Simulation summary

compound	space group	case	functional	remark	result	lab value
RhPt2Al4	#166	-	PBEsol	-	elastic stiffness coefficient c33 292.5 GPa; elastic stiffness coefficient c44 89.07 GPa; Poisson's ratio (Voigt–Reuss–Hill average) 0.279; longitudinal acoustic velocity (polycrystalline average) 5.584 km s⁻¹; transverse acoustic velocity vT in polycrystalline form 3.092 km s⁻¹; elastic Debye temperature θD 415.8 K	-
YZrAu2Ge2	#156	-	r2SCAN	doubtful: it relaxed to a cell whose proportions differ from the given one's by over 8%	V/N 20.2 Å^3/atom	-
CaCoCu2	#160	-	HSE06	-	calculated E_gap 0.00 eV	-
R-Nb2O5	-	uniaxial strain ∥ [001]: -2%	HSE06	-	lowest zone-center optical phonon frequency (negative if imaginary) 123.4 cm-1	-
NiAs-type PtSn	-	biaxially strained by +1.6% in the (11-20) plane, cell otherwise fixed	PET-OMAD-S (machine-learned potential)	-	ΔE vs. the undeformed cell 9.426 meV atom⁻¹; mean in-plane stress σ∥ (positive = tensile) 4.560 GPa	-
ordered In0.5Ga0.25Al0.25As0.75P0.25	#8	biaxially strained by +2% in the (001) plane, cell otherwise fixed	PBEsol	-	lowest zone-center optical phonon frequency (negative if imaginary) 52.22 cm-1	-
ZnPdCuSn	#119	-	PBEsol	without LO-TO splitting	highest optical phonon frequency at Γ 190 cm-1	-
MgZn2O3	#139	external pressure of 4.5 GPa	HSE06	-	calculated E_gap 3.52 eV	MgZn2O3 (alloy, P63mc): band gap = 3.99 eV (film, optical transmission)
SrNi2Ge2	#139	-	PBEsol	-	V/N 17.3 Å^3/atom	-
MnAg2	P4/nmm	-	SevenNet-l3i5 (machine-learned potential)	not the ground state	V/N 17.5 Å^3/atom	-
SrGaAlTe2S2	#30	-	PBEsol	-	transverse acoustic velocity vT in polycrystalline form 1.829 km s⁻¹; elastic Debye temperature θD 200.9 K	-
V4AuSnC2	P-6m2	-	PBEsol	-	calculated E_gap 0.00 eV	-
ZnInAsSe	R3m	+1% biaxial strain in the (0001) plane, other dimensions held	TM	-	calculated E_gap 0.38 eV	-
paramontroseite VO2	Pnma	+1.2% biaxial strain in the (010) plane	PBEsol	-	density of states N(E) averaged over approximately EF ± 0.4 eV 0.510 states/eV per atom; spin polarisation in the vicinity of the Fermi level 86.56 %; largest atomic spin magnetic moment 0.846 μ_B; ΔE vs. the undeformed cell 1.728 meV atom⁻¹; mean in-plane stress σ∥ (positive = tensile) 2.164 GPa	-
RuNi2Ge3	P4/mmm	-	MACE-MPA-0 (machine-learned potential)	-	lowest zone-center optical phonon frequency (negative if imaginary) 36.42 cm-1	-
BaCu3O4	Cmmm	+1% biaxial strain in the (010) plane	r2SCAN	-	largest Ba–ligand distance in the first coordination shell 2.828 Å; εzz (z normal to the (010) plane) -0.491 %	-